We ran r2SCAN on the Mg_In defect in Sr3Ag9In2 in C2/m (substitution level 1/4) and found that its density of states within about 0.4 eV of the Fermi energy is 0.403 states/eV per atom.
We ran r2SCAN on a (11-20)-oriented LaZnSi surface in P-6m2 (film 16.7 angstroms in thickness) and found that its mean nearest-neighbour distance is 2.663 Å, its height difference between the highest and lowest nuclei in the film is 14.73 Å and its minimum distance between any two atoms is 2.378 Å.
When the Sc_Cd defect in chalcopyrite CdSiAs2 (substitution level 1/8) is calculated with HSE06, the substitution energy E_sub is -0.4 eV.
We ran MS1 on a (110)-oriented LuTaO4 surface in C2/m (film 11.3 angstroms in thickness) and found that its conduction band minimum below the vacuum level is 2.2 eV.
We ran r2SCAN on the In_Ag defect in YPtAg2 in I4/mmm (substitution level 1/18) and found that its density of states within about 0.4 eV of the Fermi energy is 0.301 states/eV per atom.
When SnPb5Se8 in C2/m is calculated with MACE-MPA-0 (machine-learned potential) (remark: doubtful: it includes the strain energy of another functional's geometry), the mixing energy relative to Sn3Se4 and Pb3Se4 in the R-3m structure is 10.49 meV atom⁻¹.
We ran r2SCAN on a (010)-oriented MgBeCd2Te4 surface in Cm (film 6.6 angstroms in thickness) and found that its ionization potential is 5.6 eV.
We ran mBEEF on PbBi2Te2Se2 in P2/m (remark: doubtful: it includes the strain energy of another functional's geometry) and found that its mixing energy relative to PbBi2Te4 and PbBi2Se4 in the R-3m structure is 19.74 meV atom⁻¹.
When the (010) surface of Ca2O2Cl3 in C2/m (6.0 Å film) is calculated with r2SCAN, the mean nearest-neighbour distance is 2.194 Å, the height difference between the highest and lowest nuclei in the film is 5.359 Å and the minimum distance between any two atoms is 1.299 Å.
When the (010) surface of MgCN2 in Pnma (8.1 Å film) is calculated with HSE06, the ionization potential is 6.1 eV.
We ran HSE06 on the Lu_In defect in CsCl-type PdIn (substitution level 1/16) and found that its substitution energy E_sub is -1.2 eV.
When LaO (NaCl type, Fm-3m) is measured, the band gap is 0 eV (metallic, no gap). When LaO in I-43m is calculated with HSE06, the calculated band gap Eg is 0.0 eV.
When the (110) surface of Tl2ReCl2Br4 in C2/m (11.5 Å film) is calculated with HISS (remark: not the ground state), the maximum spin magnetic moment on a single atom is 2.180 μB.
When Mg8Hf3ZrPb4 in I4/mmm is calculated with HSE06, the average volume per atom is 22 Å³/atom.
When ZnIn5Ga4 in C2/m is calculated with SG4 (remark: doubtful), the density of states within about 0.2 eV of the Fermi energy is 0.379 states/eV per atom.
Measurements on Fe3Pt (Pm-3m) find an ordered moment of 2.7 μB (for Fe). When L12 Fe3Pt in Pm-3m is calculated with r²SCAN+rVV10, the density of states within about 0.2 eV of the Fermi energy is 0.949 states/eV per atom, the ⟨vF⟩ is 2.998 10⁵ m/s, the electron spin polarization in an energy window around EF is -75.88 % and the maximum spin magnetic moment on a single atom is 3.104 μB.
When Ti5V3O16 in P1 is calculated with BEEF-vdW, the magnetic moment per atom is 0.1 μB/atom.
When RbLaS2 (R-3m) is measured, the band gap is 3.84 eV (doped, band edge in photoluminescence excitation). When a neutral S vacancy in RbLaS2 in R-3m (28-atom cell) is calculated with HSE06 (remark: doubtful: the moment doesn't fit the electron count, so bands are partly filled on this k-mesh), the calculated largest eigenvalue gap in the neighborhood of the Fermi level is 2.359 eV, the calculated highest occupied to lowest unoccupied eigenvalue gap is 0.000 eV, the total magnetic moment per cell is 0.750 μB and the maximum spin magnetic moment on a single atom is 0.034 μB.
We ran r²SCANh on Rb2MgCdF6 in P4/mmm and found that its calculated largest eigenvalue gap in the neighborhood of the Fermi level is 6.406 eV and its calculated highest occupied to lowest unoccupied eigenvalue gap is 6.406 eV.
We ran r²SCAN+D4 on the neutral Va_In defect (site 1 of 4) in In6N5As in Cm (supercell size: 36 atoms, reference: pure elements) and found that its formation energy E_f is 3.0 eV.
When Zr3SSe3Te2 in P3m1 is calculated with MS-PBEl, the density of states within about 0.4 eV of the Fermi energy is 0.224 states/eV per atom.
When the Be_Al defect in CsCl-type RuAl (Be doping level: 12.5%) is calculated with r2SCAN (remark: doubtful), the density of states within about 0.4 eV of the Fermi energy is 0.792 states/eV per atom.
We ran PBEsol on the neutral Va_Tl defect (site 2 of 2) in NaTl3Br4 in Cmmm (supercell size: 32 atoms, reference: pure elements) and found that its formation energy E_f is 1.6 eV.
Measurements on KMnCl3 (phase not stated) find a formation enthalpy of -223.4 kcal/mol (298 K, solution calorimetry). We ran MACE-MPA-0 (machine-learned potential) on KMnCl3 in P21/m (remark: not the ground state) and found that its formation energy per atom is -1.6 eV atom⁻¹.